DFT results

formula; symmetry; system; functional; remark; result; measured
ZrNiAl; P-62m; -; r2SCAN; -; "lattice constant a 6.865 Å; lattice constant c 3.494 Å"; a = 6.915 Å (X-ray diffraction)
gas-phase reaction CrO2(OH)2 → CrO2(OH) + OH; -; -; a collision-limit estimate on ωB97M(2)//PBE0-D3(BJ); not checked against measurements; "log10 of an upper bound on the high-pressure rate constant in s⁻¹ (200 °C) -23.0; log10 of an upper bound on the high-pressure rate constant in s⁻¹ (300 °C) -15.7; log10 of an upper bound on the high-pressure rate constant in s⁻¹ (400 °C) -10.6"; -
CuAl₂; I4/mcm; randomly distributed Al vacancies, defect-to-lattice-site ratio 6.2:100, corresponding to 9% of the aluminum positions; PBEsol; -; "density 4.40 g/cm³; volume change from the perfect crystal with as many sites (uncertain by 0.5 points or more) -2.4 %"; -
bare C54 TiSi₂(001) surface; -; "reaction Hf(NEtMe)4 → C12H31HfN4* + H* (by C-H scission, with further changes of bonds; Hf(NEtMe)4 = tetrakis(ethylmethylamido)hafnium), 1.57 nm² supercell"; r2SCAN+rVV10; "this method missed its lab check on barriers; other bonds change too; the slab has a lower form"; transition-state energy (relative to the separated reactants) -2.08 eV; -
gaseous NO3; -; name: the neutral radical of the nitrato ligand; ωB97M-V//ωB97X-D3(BJ); spin-contaminated; change in the cation's energy on relaxing from the neutral's geometry (the cation is in loosely held pieces) -1.55 eV; -
amorphous In-Ga-Zn-O (In:Ga:Zn = 2:1:3); -; O atom (bonded to 1 In and 3 Zn at 1.91 to 2.20 Å), melt-quench model no. 2, without defects; LAK on r2SCAN geometries; "such values missed their lab check; a learned potential made the glass"; quadrupole coupling C_Q of ¹⁷O 3.09 MHz; -
transition state of the gas-phase protolysis Ti(N(CH3)2)4 + NH3 → Ti(N(CH3)2)3(NH2) + HN(CH3)2; -; singlet reaction channel; ωB97X-D3(BJ); -; "H-N distance (forming bond) 1.28 Å; H-N Mayer bond order (forming bond) 0.43"; -
TiO₂:N (anatase, 2 N in place of O plus 1 vacant O site per 16 f.u.); -; energetically preferred among sampled configurations, mechanically free; LDA; "the same calculation in r2SCAN+rVV10 missed its lab check; these methods wrongly put other TiO2 phases below rutile"; energy relative to the rutile phase -55.5 meV per formula unit; -